First-principles data

| Formula | Symmetry | System | Theory | Result | measured |
|---|---|---|---|---|---|
| β-B₃Si | - | Br incorporated on the B sublattice (Br(B)) (site 4 of 4), 1-in-48 replacement | DFT-HSE06 | calculated widest gap near the Fermi level 1.044 eV; calculated gap between filled and empty levels 1.044 eV | undoped B3Si (Imma): band gap 2.0 eV (diffuse reflectance) |
| Na3Ca3AlSb4 | P63mc | neutral Na vacancy, 44-atom cell, from the pure elements | MACE-MPA-0 (machine-learned potential) | defect formation energy 1.0 eV | - |